Calculated properties

When the (001) LuGaO3 surface (No. 12) (6.0 Å thick layer) is calculated with PBEsol, the electron affinity is 4.42 eV. We ran r2SCAN on a neutral Va_V center in C15 TaV2 (supercell size: 24 atoms, chemical potential limit: V-rich) and found that its formation energy is 2.79 eV. We ran HSE06@PBE on a freestanding sheet of Mo3TeSe5 and found that its calculated band gap is 1.86 eV. When a neutral Al-on-Ru antisite in Ru2Al3 (I4/mmm) (25-atom cell) is calculated with r2SCAN, the density of states within about 0.4 eV of the Fermi level is 0.289 states/eV per atom. When a Mn_Mo center in WMoPt2 (No. 25) (substituted fraction x = 1/8) is calculated with r2SCAN, the lattice constant a is 2.736 Å, the lattice constant b is 4.483 Å, the lattice constant c is 4.944 Å, the mean distance from the doped site to its 12 nearest neighbours is 2.786 Å and the change in volume per atom is -0.184 %. When the (010) AgCuAl2 surface (No. 8) (5.9 Å thick layer) is calculated with PBE, the surface energy is 0.93 J/m2. We ran r2SCAN on the (11-20) TiTaC surface (No. 156) (6.1 Å thick layer) and found that its surface energy is 3.24 J/m2. When the (100) ZrNiSi2 surface (No. 31) (5.8 Å thick layer) is calculated with LDA, the density of states within about 0.2 eV of the Fermi level is 0.642 states/eV per atom. When K2AlInTe4 (No. 121) is calculated with LDA, the volume is 30.5 Å³/atom. When the (010) beta-manganese pyrovanadate surface (12.8 Å thick layer) is calculated with r2SCAN+rVV10, the largest spin moment on one atom is 3.974 μB. When KAgIn2Se4 (I-4) is calculated with PW91 (remark: doubtful), the hole mass (harmonic mean over directions) is 2.814 m_e. We ran MACE-MPA-0 (machine-learned potential) on CsRbO6Cl2 (No. 160) and found that its formation energy is -0.94 eV/atom. We ran r2SCAN on Sc2GeHfO7 (No. 8) and found that its shortest distance between two atoms is 1.722 Å. When CdZnW2O8 (No. 3) is calculated with LDA, the calculated band gap is 2.81 eV. We ran PET-OMAD-S+D3(BJ) (machine-learned potential) on the (11-20) In2PAs surface (No. 160) (6.3 Å thick layer) and found that its surface energy is 0.88 J/m2. We ran LDA on a freestanding sheet of chromium sulfur bromide (No. 59) (thickness 1 layer) and found that its largest spin moment on one atom is 2.711 μB. We ran PBE on the (11-20) SrAu2 surface (No. 191) (9.6 Å thick layer) and found that its work function is 3.52 eV. We ran PBEsol on the (100) Sc2Se2Te surface (No. 119) (8.2 Å thick layer) and found that its ionization energy is 5.44 eV. We ran HSE06@PBE on the (0001) surface of alpha-Ga2O3 (R-3c) (6.8 Å film) and found that its calculated smallest direct gap is 4.546 eV. Measurements on bulk Ga2O3 (corundum, R-3c) find a smallest direct gap of 5.32 eV. When the (100) Co2Al3 surface (No. 12) (3.7 Å thick layer) is calculated with r2SCAN (remark: doubtful: it includes the strain energy of another functional's geometry), the surface energy is 1.45 J/m2. We ran PBE on a Ge_Si center (9-fold site) in α-pentatantalum trisilicide (No. 140) (8.33% Ge substitution) and found that its lattice constant a is 6.571 Å, its lattice constant c is 11.95 Å, its mean distance from the doped site to its 9 nearest neighbours is 2.631 Å and its change in volume per atom is 0.413 %. We ran PBE on the (001) rock-salt scandium antimonide surface (No. 225) (14.7 Å thick layer) and found that its density of states within about 0.2 eV of the Fermi level is 0.180 states/eV per atom. When the (001) surface of bcc Fe (Im-3m) (15.6 Å film) is calculated with PBE+rVV10L, the work function is 4.01 eV. In experiments on it, the work function is 4.67 eV ((001) face). We ran PBE on a neutral Co vacancy in CoNiSi4 (Fddd) (24-atom cell) and found that its mean outward shift of the defect site's first shell of neighbours is -0.080 Å and its largest shift of a host atom is 0.106 Å. When CdMn3Se4 (No. 156) ((0001) biaxial strain, ε_∥ = +2.4%) is calculated with LDA, the largest spin moment on one atom is 4.250 μB. When the (100) surface of CeCo2Si2 (I4/mmm) (5.8 Å film) is calculated with r2SCAN, the work function is 4.02 eV. We ran PBEsol on a Sb_Sn center (site 1 of 2) in BeCdSn2P4 (No. 82) (substituted fraction x = 1/8) (remark: doubtful: it includes the strain energy of another functional's geometry) and found that its substitution energy is 1.36 eV. We ran r2SCAN on a neutral V_Y center in Na3CaYSe4 (No. 215) (pure-element reservoirs, 36-atom supercell) and found that its formation energy is 9.00 eV. When a Cl_O center (site 2 of 4) in calcium orthogermanate (No. 14) (substituted fraction x = 1/16) is calculated with r2SCAN, the net spin moment of the cell is 1 μB and the largest spin moment on one atom is 0.295 μB. When B2 nickel monoaluminide is calculated with LDA, the density of states within about 0.2 eV of the Fermi level is 0.390 states/eV per atom and the mean Fermi velocity is 7.717 10⁵ m/s. When ScBiFe2O6 (R3) is calculated with PBE (remark: doubtful), the calculated widest gap near the Fermi level is 0.944 eV and the calculated gap between filled and empty levels is 0.944 eV. When NaAgH2F4 (No. 12) is calculated with PBEsol, the formation energy is -1.77 eV/atom.